Crystal  Symmetry  System  measured  Method  Computed bandgap energy [eV]
Sr2MgMoO6  Fm-3m  -  Sr2MgMoO6 (I4/m): band gap 2.7 eV (powder, diffuse reflectance)  HSEsol  3.28
Ge8SSe7  Pm  +1.5% equibiaxial strain in (001)  -  HSE06@PBE  1.41
HgZnSn2O6  R3  -  -  HSE06@PBE  2.00
zirconium(IV) chloride  P2/c  -0.75% equibiaxial strain in (010)  -  HSE06@PBE  5.18